Calculations on In2AlSb3 (space group P3m1, No. 156) with DFT-PBEsol yield an E_form of -0.07 eV/atom.

With MS2, we obtain for NaAgSc2Se4 (space group P4/mmm, No. 123) (remark: doubtful: it includes the strain energy of another functional's geometry) an E_form of -1.25 eV/atom.

With DFT-PBEsol, we obtain for Y3ScGaInN6 (space group Cm, No. 8) an E_form of -1.24 eV/atom.

With DFT-r2SCAN, we obtain for Ti2VN3 (space group I4/mmm, No. 139) an E_form of -1.72 eV/atom.

With r²SCAN+D3(BJ), we obtain for wurtzite indium(III) antimonide (remark: doubtful: it includes the strain energy of another functional's geometry) an E_form of -0.20 eV/atom. When InSb (F-43m) is measured, the formation enthalpy is -30.5 kJ/mol.

With PET-OMAD-S (machine-learned potential), we obtain for AgCu2Sn (space group P-6m2) an E_form of 0.18 eV/atom.

With DFT-r2SCAN, we obtain for Au3Ag4In5 (space group Cm, No. 8) an E_form of -0.09 eV/atom.

With optB86b-vdW, we obtain for a 2D form of BiSbSeTe2 (space group R3m, No. 160) (1 layer) (remark: doubtful: it includes the strain energy of another functional's geometry) an E_form of -0.17 eV/atom.

With DFT-PBEsol, we obtain for YGa3O6 (space group R3, No. 146) (remark: doubtful: it includes the strain energy of another functional's geometry) an E_form of -2.33 eV/atom.

With PBE+D3(BJ), we obtain for a 2D form of LuLaTe6 (space group Amm2, No. 38) (1 layer) an E_form of -0.90 eV/atom.

Calculations on rutile TiO2 (space group P42/mnm) with DFT-PBE (remark: doubtful: it includes the strain energy of another functional's geometry) yield an E_form of -3.03 eV/atom. Measurements on TiO2 (P42/mnm) find a formation enthalpy of -3.15 eV/atom (rutile).

With DFT-PBE, we obtain for Mg3CdZn4Se8 (space group P3m1) an E_form of -0.88 eV/atom.

Calculations on Ga2AlPAs2 (space group Pm, No. 6) with PET-MAD-S 1.6 (machine-learned potential) yield an E_form of -0.53 eV/atom.

Calculations on In2PSb (space group R-3m) with SevenNet-l3i5 (machine-learned potential) yield an E_form of -0.03 eV/atom.

With DFT-PBEsol, we obtain for Sn4Ge10SiC (space group Pm) an E_form of 0.24 eV/atom.

With PET-MAD-S 1.6 (machine-learned potential), we obtain for Cu4I3Br (space group P-43m) an E_form of -0.33 eV/atom.

With DFT-PBEsol, we obtain for CuAu-type NaBi an E_form of -0.31 eV/atom. Experiment gives NaBi (P4/mmm) a formation enthalpy of -15.6 kcal/mol (298 K).

Calculations on a 2D form of GeBi2Te4 (space group R-3m, No. 166) (1 layer) with DFT (LDA) (remark: doubtful: it includes the strain energy of another functional's geometry) yield an E_form of -0.13 eV/atom.

With DFT-PBE, we obtain for SrPbS2O8 (space group Pmc21) an E_form of -1.84 eV/atom.

With PET-OMAD-S (machine-learned potential), we obtain for TaSe2 (space group P63/mmc) (remark: doubtful: it includes the strain energy of another functional's geometry) an E_form of -0.83 eV/atom.

Calculations on ordered AlP0.5As0.5 (space group P3m1, No. 156) with PET-MAD-S 1.6 (machine-learned potential) yield an E_form of -0.66 eV/atom.

Calculations on CsZr2As2 (space group I4/mmm, No. 139) with PET-OMAD-S (machine-learned potential) yield an E_form of -0.70 eV/atom.

With PET-OMat-S (machine-learned potential), we obtain for TiVMnFe (space group P4mm, No. 99) an E_form of -0.33 eV/atom.

With WC, we obtain for beta-germanium(IV) nitride (remark: doubtful: it includes the strain energy of another functional's geometry) an E_form of -0.19 eV/atom. As measured, Ge3N4 (phase not stated) has a formation enthalpy of -65.3 kJ/mol (298 K).